r2SCAN+D3(BJ) predicts that YCuS2 (P-421m) has an E_form of -1.63 eV/atom. PBEsol predicts that WCu2Ni (I4/mmm) (remark: without LO-TO splitting) has an ω_max(Γ) of 266 cm-1. DD-r2SCANH predicts that ordered In0.25Al0.75P0.25As0.75 (Pmm2) (-2% uniaxial strain along [010]) has a theoretical bandgap of 1.99 eV. As measured, Bi (R-3m) has a smallest direct gap of 0.01 eV (0 K, L-point gap of a semimetal, indirect band overlap). optB86b-vdW gives α-bismuth a theoretical bandgap of 0.00 eV. Experiment gives CaGaN (P4/nmm) a volume of 16.05 Å³/atom (diffraction). PBEsol gives CaGaN (P4/mmm) a volume per atom of 16.1 Å³/atom. r2SCAN+D3(BJ) predicts that Sr2AuP (Fm-3m) has a CBM effective mass of 0.16 m_0. PET-OMat-S (machine-learned potential) predicts that Sb2GaN2As (P3m1) has a volume per atom of 19.5 Å³/atom. In the lab, unstrained AgNCO (P21/m) shows a volume of 14.89 Å³/atom (diffraction). r2SCAN+D3(BJ) gives AgNCO (P2_1/m) (-1% biaxial strain in the (001) plane) a volume per atom of 14.0 Å³/atom. HSE06 predicts that BaCdO2 (P3_121) has a bulk modulus B of 76 GPa. In the lab, unstrained La2CuO4 (Cmce) shows a highest zone-centre phonon of 684 cm⁻¹ (10 K, infrared reflectance with Kramers-Kronig analysis). r2SCAN predicts that T′-lanthanum cuprate (I4/mmm) (-2.25% biaxial strain in the (100) plane) (remark: without LO-TO splitting) has an ω_max(Γ) of 505 cm-1. PBEsol gives HfZrTiN3 (C2) a density of states N(E) averaged over approximately E_F ± 0.4 eV of 0.386 states/eV per atom. PBEsol predicts that TiAu2Zn (P4/mmm) has a volume per atom of 15.8 Å³/atom. rVV10 gives Cu2Ga2S5 (P-3m1) a bulk modulus B of 49 GPa. r2SCAN gives ordered In0.5Al0.5Sb (P2/m) a crystal density of 6.035 g/cm3, a mean nearest-neighbour distance of 2.860 Å, a unit-cell edge length a of 5.207 Å, a lattice constant b of 4.132 Å, a unit-cell parameter c of 5.255 Å and a lattice angle β of the conventional cell of 110.3 degrees. PBEsol gives Cu2SiS3 (Cmc2_1) a lowest zone-center optical phonon frequency (negative if imaginary) of 67.45 cm-1. PBEsol gives Y2O2Se (yttrium oxyselenide) (P-3m1) (-1% uniaxial strain along [11-20]) an energy relative to the unstrained structure of 0.858 meV atom⁻¹ and a uniaxial stress σ (positive in tension) of -1.550 GPa.